Calculated properties

| formula | space group | system | experiment | theory | volume [Å³ per atom] |
|---|---|---|---|---|---|
| BaSi2 | P4332 | - | BaSi2 (P-3m1): volume 25.20 Å³/atom (diffraction) | DFT (PBEsol) | 25 |
| In2SnBi2 | C2/m | -1% biaxial strain in the (100) plane | - | hybrid DFT (HSE06) | 29 |